First-principles data

[r²SCAN+D3(BJ)-ATM] K2CdSnS4 (space group I-4), at 2 GPa (remark: without LO-TO splitting): highest phonon wavenumber at q = 0 (without LO–TO splitting) = 372 cm^-1
[HSE] ZnGa2SiAs4 (space group I-42m, tetragonal), (100) in-plane biaxial strain of -1%: lowest ω_opt(Γ) (< 0 if imaginary) = 79.77 cm^-1
[r²SCAN] LiTi2IO6 (space group R3, rhombohedral): electron effective mass = 1.20 m_e
[GGA-PBEsol] HfTaGa (space group Fmmm, orthorhombic): N(E) within ~0.2 eV of EF = 0.404 states/eV per atom, G_VRH = 107.8 GPa, E_VRH = 265.4 GPa, unscreened plasma energy averaged over polarisation directions = 3.137 eV, directionally averaged resistivity–mean free path product = 23.13 10⁻¹⁶ Ω m², Hill-averaged Poisson ratio = 0.231
[PET-OMat-S (machine-learned potential)] Cd3Zn3S2Se4 (space group P3m1), +1.6% uniaxial strain along [1-100]: lowest ω_opt(Γ) (< 0 if imaginary) = 25.70 cm^-1
[PET-OMat-S+D3(BJ) (machine-learned potential)] BaSb2O6 (space group Pbam, orthorhombic): volume per atom = 13.9 Å^3/atom; vs experimental value: BaSb2O6 (P-31m): volume 15.59 Å³/atom (294 K, diffraction)
[r²SCAN] MnFe2Ni3 (space group P4/mmm): calculated bandgap = 0.00 eV
[B1WC] RbLi5Bi2 (space group P3m1, trigonal): calculated direct gap Eg,dir = 0.525 eV
[GGA-PBEsol] InGeSb2 (space group R-3m), on the lattice of InSnSb2: N(E) within ~0.2 eV of EF = 0.602 states/eV per atom, mean Fermi speed = 9.136 10⁵ m/s
[GGA-PBEsol] VAlO2 (space group R-3m, rhombohedral) (remark: without LO-TO splitting): highest phonon wavenumber at q = 0 (without LO–TO splitting) = 637 cm^-1
[r²SCAN] TaNbAsP (space group Cm): mean interatomic distance between niobium and its 6 nearest neighbouring atoms = 2.580 Å, mean interatomic distance between tantalum and its 6 nearest neighbouring atoms = 2.581 Å
[LDA] KBaV2O6 (space group Fm-3m, cubic), at the lattice parameters of KBaTa2O6: N(E) within ~0.2 eV of EF = 0.268 states/eV per atom, highest spin moment of any atom = 0.000 μ_B
[rev-vdW-DF2] W3TiSe4Te4 (space group Pmm2, orthorhombic): N(E) within ~0.4 eV of EF = 0.402 states/eV per atom
[GGA-PBEsol] Zr2PdP3 (space group P-4m2): volume per atom = 16.8 Å^3/atom
[GLLB-SC] NaSe (space group C2/m): calculated bandgap = 2.07 eV
[optB88-vdW] Cu2VS4 (space group P-42m, tetragonal) (remark: doubtful: it includes the strain energy of another functional's geometry): ΔHf = -0.63 eV per atom